Computed values

trigonal Sc₂InN₃ (space group #164) (-1% biaxial strain parallel to (10-10)) was studied in r2SCAN+D3(BJ), where its direction-averaged optical dielectric constant equals 8.432 and its n_avg (long-wavelength limit, mean over directions) equals 2.904.

Within GGA-PBE, orthorhombic barium titanium oxide is found to have a direction-averaged optical dielectric constant of 5.561 and a n_avg (long-wavelength limit, mean over directions) of 2.358. In experiments on it, the refractive index is 2.395 (orthorhombic, at 589 nm, least principal value). In experiments on BaTiO3 (P4mm), the electronic permittivity is 5.76 (square of refractive index).

tetragonal GaBP₂ (space group #115) (using the AlBP₂ cell parameters) was studied in RPBE+D3 (remark: doubtful), where its direction-averaged optical dielectric constant equals 10.66.

Within LDA, willemite-II Si3N4 (space group I-43d) is found to have a direction-averaged optical dielectric constant of 4.729. In the lab, Si3N4 (amorphous) shows an electronic permittivity of 3.8.

Within GGA-PBEsol, rock-salt RbI (space group Fm-3m) is found to have a direction-averaged optical dielectric constant of 2.865, a n_avg (long-wavelength limit, mean over directions) of 1.693 and a birefringence (n_e − n_o) of 0.000. When RbI (Fm-3m) is measured, the electronic permittivity is 2.63 (NaCl structure, square of refractive index) and the refractive index is 1.6474 (cubic, at 589 nm, 298 K).

Within PBE+D3(BJ), gallium(III) nitride (GaN) (+1% biaxial strain parallel to (0001)) is found to have a direction-averaged optical dielectric constant of 5.845 and a n_avg (long-wavelength limit, mean over directions) of 2.418. Experimentally, unstrained GaN (P63mc) has an electronic permittivity of 5.3. Experimentally, unstrained GaN (wurtzite, P63mc) has a refractive index of 2.33 (visible range).

Within PBEsol+D3(BJ), cubic K₃OCl (space group #221) (remark: doubtful) is found to have a direction-averaged optical dielectric constant of 2.812 and a n_avg (long-wavelength limit, mean over directions) of 1.677.

trigonal Ga₆PN₅ (space group #157) (+1% biaxial strain parallel to (0001)) was studied in GGA-PBEsol (remark: doubtful), where its direction-averaged optical dielectric constant equals 7.175.

monoclinic Sc₃InAl₂N₆ (space group #8) (+1.5% biaxial strain parallel to (001)) was studied in GGA-PBEsol (remark: doubtful), where its direction-averaged optical dielectric constant equals 8.630 and its n_avg (long-wavelength limit, mean over directions) equals 2.938.

tetragonal barium hydride iodide (BaHI) (space group #129) was studied in GGA-PBE, where its direction-averaged optical dielectric constant equals 4.854, its n_avg (long-wavelength limit, mean over directions) equals 2.203 and its birefringence (n_e − n_o) equals 0.009.

Within GGA-PBEsol, magnesia (MgO) (at 20 GPa) is found to have a direction-averaged optical dielectric constant of 3.054, a n_avg (long-wavelength limit, mean over directions) of 1.748 and a birefringence (n_e − n_o) of 0.000. In the lab, MgO (Fm-3m) at ambient pressure shows an electronic permittivity of 3 (square of refractive index) and a refractive index of 1.74 (mean index).

tetragonal YHF₂ (space group #123) was studied in LDA, where its direction-averaged optical dielectric constant equals 2.425.

monoclinic arsenic(V) chloride (AsCl₅) (space group #14) was studied in r2SCAN+D3(BJ), where its direction-averaged optical dielectric constant equals 2.940 and its n_avg (long-wavelength limit, mean over directions) equals 1.715.

wurtzite ZnTe (space group P63mc) was studied in GGA-PBE (remark: doubtful), where its direction-averaged optical dielectric constant equals 8.761 and its n_avg (long-wavelength limit, mean over directions) equals 2.960. Measurements on ZnTe (sphalerite, F-43m) find an electronic permittivity of 7.28 and a refractive index of 2.71 (298 K, average between LO phonon and gap (n infinity)).

Within GGA-PBE, rhombohedral NaLiTa₂Se₆ (space group #146) (remark: doubtful) is found to have a direction-averaged optical dielectric constant of 18.22 and a n_avg (long-wavelength limit, mean over directions) of 4.268.

zincblende boron monophosphide (space group #216) was studied in GGA-PBEsol, where its direction-averaged optical dielectric constant equals 9.306, its n_avg (long-wavelength limit, mean over directions) equals 3.051 and its birefringence (n_e − n_o) equals 0.000. Measurements on it find an electronic permittivity of 8.2 (zinc-blende) and a refractive index of 3.34 (at 458 nm, 298 K, Brewster angle).

Within LDA, trigonal ScInAl₂N₄ (space group #156) is found to have a direction-averaged optical dielectric constant of 6.000 and a n_avg (long-wavelength limit, mean over directions) of 2.450.

Within GGA-PBE, rhombohedral bismuth scandium oxide (BiScO₃) (space group #161) (at 5 GPa) is found to have a direction-averaged optical dielectric constant of 6.245, a n_avg (long-wavelength limit, mean over directions) of 2.499 and a birefringence (n_e − n_o) of -0.083.

Within GGA-PBEsol, orthorhombic AgYOS (space group #25) (remark: doubtful) is found to have a direction-averaged optical dielectric constant of 7.253 and a n_avg (long-wavelength limit, mean over directions) of 2.693.

Within GGA-PBE, trigonal BaCd₂P₂ (space group #164) ((0001)-plane biaxial strain: -2.4%, cell clamped out of plane) (remark: doubtful) is found to have a direction-averaged optical dielectric constant of 11.96 and a n_avg (long-wavelength limit, mean over directions) of 3.458.

Within GGA-PBEsol, monoclinic Na₂Sb₂TeSe₃ (space group #6) (remark: doubtful) is found to have a direction-averaged optical dielectric constant of 13.44 and a n_avg (long-wavelength limit, mean over directions) of 3.667.

Within GGA-PBE, tetragonal Al₃Sb₂Bi (space group #119) (remark: doubtful) is found to have a direction-averaged optical dielectric constant of 16.21.

Within GGA-PBE, orthorhombic titanium orthosilicate (TiSiO₄) (space group #65) (ε_[100] = +1.6%, uniaxial) (remark: doubtful) is found to have a direction-averaged optical dielectric constant of 5.772.

tetragonal ScAlN₂ (space group #123) was studied in GGA-PBEsol (remark: doubtful), where its direction-averaged optical dielectric constant equals 10.24 and its n_avg (long-wavelength limit, mean over directions) equals 3.200.

layered hexagonal scandium mononitride was studied in GGA-PBE (remark: doubtful), where its direction-averaged optical dielectric constant equals 8.150 and its n_avg (long-wavelength limit, mean over directions) equals 2.855. As measured, ScN (Fm-3m) has an electronic permittivity of 8.3 (film, spectroscopic ellipsometry) and a refractive index of 2.46.

K2PtH6 (space group Fm-3m) was studied in RPBE, where its direction-averaged optical dielectric constant equals 2.763, its n_avg (long-wavelength limit, mean over directions) equals 1.662 and its birefringence (n_e − n_o) equals 0.000.

Within GGA-PBE, K2In2IClBr2 (space group P4mm) is found to have a direction-averaged optical dielectric constant of 4.130.

Within r2SCAN+D3(BJ), rhombohedral hafnium chloronitride (HfNCl) (space group #166) is found to have a direction-averaged optical dielectric constant of 4.862.

rhombohedral K₄CdP₂ (space group #166) (ε_[11-20] = -1.6%, uniaxial) was studied in r²SCAN (remark: doubtful), where its direction-averaged optical dielectric constant equals 4.460 and its n_avg (long-wavelength limit, mean over directions) equals 2.112.

Within GGA-PBE, anti-K2NiF4-type Ba₄Sb₂O (remark: doubtful) is found to have a direction-averaged optical dielectric constant of 10.42 and a n_avg (long-wavelength limit, mean over directions) of 3.228.

Within GGA-PBEsol, spinel zinc indate (remark: doubtful) is found to have a direction-averaged optical dielectric constant of 4.778 and a n_avg (long-wavelength limit, mean over directions) of 2.186.

β-disodium disulfide (+0.5% biaxial strain parallel to (0001)) was studied in GGA-PBEsol (remark: doubtful), where its direction-averaged optical dielectric constant equals 4.307 and its n_avg (long-wavelength limit, mean over directions) equals 2.075.